At the r²SCAN level, NiMn₂CoFe₂ (P4mm) (at the lattice parameters of Fe₂CoPt₂Ni) shows a D(E) averaged from about 0.2 eV below to about 0.2 eV above E_F of 0.620 states/eV per atom, a spin polarization P close to the Fermi level of -53.62 % and a maximum local spin moment of 3.700 Bohr magnetons.
At the r²SCAN level, YAgNiB2C (I-4m2) shows a density of 6.545 g/cc, an avg. NN distance r_NN of 1.906 angstrom, an a-axis lattice constant of 3.630 angstrom, a lattice constant c of 11.13 angstrom and an avg. NN distance at the Ag site (4 neighbors) of 2.248 angstrom.
At the AM05 level, Co₂LiSi (Fm-3m) shows a lowest optical-branch frequency at the BZ center (negative for an imaginary mode) of 260.4 1/cm.
At the GGA-PBEsol level, β-cristobalite SiO2 (I-42d) (-1% uniaxial strain along [110]) shows a lowest optical-branch frequency at the BZ center (negative for an imaginary mode) of 131.3 1/cm, a directionally averaged lattice thermal conductivity κ_L at room temperature of 9.861 W/m-K, a lattice thermal conductivity perpendicular to the c axis at room temperature of 10.10 W/m-K, a c-axis κ_lat at room temperature of 9.393 W/m-K and an isotropic average of the lattice thermal conductivity tensor at room temperature in the absence of isotopic disorder of 9.876 W/m-K. Measurements on unstrained SiO2 (P3121) find a thermal conductivity of 6.2 W/(m K) (in the basal plane, 295 K, beam-offset frequency-domain thermoreflectance). Measurements on unstrained SiO2 (amorphous, vitreous silica) find a thermal conductivity of 1.4 W/(m K) (298 K). Measurements on unstrained SiO2 (phase not stated) find a thermal conductivity of 10.4 W/(m K) (single crystal, along c, 300 K).
According to HSE, ZnNiIrMo (I-4m2) has a D(E) averaged from about 0.2 eV below to about 0.2 eV above E_F of 0.536 states/eV per atom and a ⟨v_F⟩ of 3.858 10⁵ m/s.
At the r²SCAN+SOC level, AlGa₃P₂Sb₂ (P3m1) shows a cell volume per atom of 24 Å³/atom.
According to GGA-PBEsol, Ba₃SrAsBiO (Imm2) has a bulk modulus B of 38 GPa.
According to SG4, Nb₂Hf₂CN₂ (Imm2) has a formation energy of -1.2 eV atom⁻¹.
At the TPSS level, Au₂SrGe₂ (I4/mmm) shows a cell volume per atom of 22 Å³/atom. Experiment gives it a volume of 21.05 Å³/atom (diffraction).
At the optB86b-vdW level, InAuTe₄ (C2/m) (+1.5% equibiaxial strain in (001)) shows a D(E) averaged from about 0.2 eV below to about 0.2 eV above E_F of 0.553 states/eV per atom.
According to HSE, PdTeO3 (P21/m) (+1% biaxial strain in the (001) plane) has a calculated smallest valence-to-conduction band gap at the same k-point of 2.559 eV.
At the HSE level, SrInZn2Ga (Imm2) (remark: doubtful: it includes the strain energy of another functional's geometry) shows a formation energy of -0.3 eV atom⁻¹.
According to HSE06+D3, NO2 (Im-3) (at 1 GPa) has a calculated band gap E_g of 4.6 eV.
At the PET-OMat-S (machine-learned potential) level, ilmenite NbLiO₃ (strained +4.5% in shear between [1-100] and [11-20]) shows a lowest optical-branch frequency at the BZ center (negative for an imaginary mode) of 143.4 1/cm.
According to MACE-MPA-0 (machine-learned potential), ZrLu₃ (Pm-3m) has a VRH shear modulus G of 37.06 GPa, a Young's modulus (Voigt–Reuss–Hill average) of 93.10 GPa, a single-crystal elastic constant C11 of 94.96 GPa, a single-crystal elastic constant C12 of 47.88 GPa, a single-crystal elastic constant C44 of 50.25 GPa and a VRH Poisson's ratio of 0.256.
According to HSE06+D3(BJ), La₃H₂FCl₆ (Cm) has a formation energy of -2.5 eV atom⁻¹.
At the HSE level, AuCaSrSb (F-43m) (+1.5% strain applied along the [100] axis) shows a cell volume per atom of 29 Å³/atom.
At the TM level, RhNaSe₂ (R-3m) shows a CBM effective mass of 0.29 m₀.
According to HSE, Sr₂BaS₃ (P-3m1) has a calculated smallest valence-to-conduction band gap at the same k-point of 3.663 eV.
At the GGA-PBEsol level, Cu₂CaO₃ (Pmmn) shows a formation energy of -1.4 eV atom⁻¹.
According to GGA-PBEsol, TaTi₂Si₃ (Pmmm) has a cell volume per atom of 14 Å³/atom.
At the r²SCAN+D3(BJ) level, Bi₂OTe₂ (C2/m) shows a formation energy of -0.6 eV atom⁻¹.
According to PET-OMat-S (machine-learned potential), B20 CoSi has a cell volume per atom of 11 Å³/atom.
According to LDA, ZrLuPSe (R3m) (at the lattice parameters of ScZrPSe) has a D(E) averaged from about 0.2 eV below to about 0.2 eV above E_F of 0.276 states/eV per atom and a ⟨v_F⟩ of 3.699 10⁵ m/s.